Computed values

Within DFT-PBEsol, BaNb2O6 (C2/m) is found to have a mean atomic volume of 15.5 Å³/atom. In the lab, BaNb2O6 (P21/c) shows a volume of 13.86 Å³/atom (diffraction).

RuRh2Pt6 (C2/m, no. 12) was studied in PET-OMAD-S (machine-learned potential), where its mean atomic volume equals 14.4 Å³/atom.